Calculated properties

Formula; Space group; System; Method; Remark; Electron affinity [eV]; experiment
HgZnSe2; P3m1; (11-20) surface, 4.1 Å film; GGA-PBE; -; 3.8; -
stibnite S3Sb2; Pnma, orthorhombic; two-dimensional (2D) nanosheet, N = 3 layers; r2SCAN+rVV10; -; 4.1; -
(110)-oriented cubic F6K2Si surface; Fm-3m, cubic; slab thickness = 8.6 Å; GGA-PBEsol; -; 1.5; -
Ag2CO3; P21/m; (001) surface, 9.8 Å film; GGA-PBEsol; -; 5.0; -
Ga6S2SeTe3; -; two-dimensional (2D) nanosheet; r2SCAN meta-GGA; doubtful; 4.1; -
ordered Ga0.5Al0.5As; -; thin film exposing the (11-20) face, ≈10-Å-thick layer, film plane {110} in the underlying cubic frame, outermost As exchanged for P; PBE0@PBE; -; 3.9; -
(11-20)-oriented CaCd2P2 surface; P-3m1, trigonal; slab thickness = 6.4 Å; GGA-PBEsol; -; 4.0; -
Sb4S3Te3; Cm; sheet, 2 layers; PBE+D3(BJ); doubtful; 5.3; -
(11-20)-oriented ordered PbSe0.5Te0.5 surface; R-3m, rhombohedral; slab thickness = 8.9 Å; GGA-PBEsol; -; 3.9; -
Sb2Se2Te; R3m; sheet, 3 layers; PBE+D3(BJ); doubtful; 5.3; -
Sc4AlGaN6; C2/m; (010) surface, 13.8 Å film; r2SCAN meta-GGA; -; 2.4; -
CdCl2-type Cl2Co; R-3m, rhombohedral; two-dimensional (2D) nanosheet, N = 5 layers; r2SCAN+rVV10; -; 5.4; -
GeI3Na; P21/m, monoclinic; two-dimensional (2D) nanosheet, N = 2 layers; DFT-LDA; -; 3.7; -
ThCl4; I41/amd; (110) surface, 11.9 Å film; GGA-PBEsol; -; 4.4; -
InSSe2Y; R3m, rhombohedral; two-dimensional (2D) nanosheet, 1 layer thick; DFT-LDA; doubtful; 5.6; -
(11-20)-oriented Pb4Se4SnTe surface; R3m, rhombohedral; slab thickness = 8.7 Å; WC; -; 3.7; -
GaIn5Se5Te; -; two-dimensional (2D) nanosheet; SCAN; doubtful; 4.1; -
(010)-oriented ordered In0.5Ga0.25Al0.25As0.75P0.25 surface; Cm, monoclinic; slab thickness = 6.2 Å; PBE0@PBE; -; 4.2; -
(001)-oriented B1 BaO surface; -; slab thickness = 8.2 Å; HSE06@PBE; -; 1.0; BaO (Fm-3m): electron affinity = 0.6 eV (approximate, oxide cathode, photoemission and absorption thresholds)
(001)-oriented FNZr surface; P21/c, monoclinic; slab thickness = 7.9 Å; HSE06@PBE; -; 1.2; -
(10-10)-oriented AlKMo2O8 surface; P-3m1, trigonal; slab thickness = 9.7 Å; GGA-PBEsol; -; 5.8; -
(110)-oriented ordered Rb0.5Na0.5Cl0.5I0.5 surface; P4mm, tetragonal; slab thickness = 6.5 Å; SCAN; -; 1.5; -
(100)-oriented As3Ga3In2N2 surface; Imm2, orthorhombic; slab thickness = 7.8 Å; GGA-PBE; -; 4.6; -
In2TeSe; R3m; sheet, 2 layers; r2SCAN+D3(BJ); doubtful; 4.1; -
δ-GaSe; P63mc; sheet, 2 layers; r2SCAN+D3(BJ); -; 3.7; GaSe (phase not stated): electron affinity = 3.35 eV
Hf3S4Se2; -; two-dimensional (2D) nanosheet; HSE03; doubtful; 4.8; -
BaSrZn2O2S2; Amm2; (010) surface, 3.9 Å film; GGA-PBEsol; -; 2.4; -
(110)-oriented AlSb surface; -; slab thickness = 11.0 Å; HSE06 hybrid DFT; -; 4.1; electron affinity = 3.6 eV (single crystal, (110) face, 300 K)
Ga3NAs2; Imm2; (100) surface, 5.7 Å film; r2SCAN meta-GGA; -; 4.4; -
(001)-oriented B1 BrNa surface; -; slab thickness = 9.1 Å; LDA+SOC; -; 2.7; BrNa (Fm-3m): electron affinity = 0.4 eV (experimental parameter quoted from the review by Poole et al.)
BiS3Sb; Cm, monoclinic; two-dimensional (2D) nanosheet, N = 2 layers; r2SCAN+D3(BJ); doubtful; 5.2; -
orthorhombic GeSe; -; two-dimensional (2D) nanosheet, 1 layer thick; rev-vdW-DF2; -; 3.5; GeSe (Pnma): electron affinity = 4.27 eV (ionisation energy less the band gap)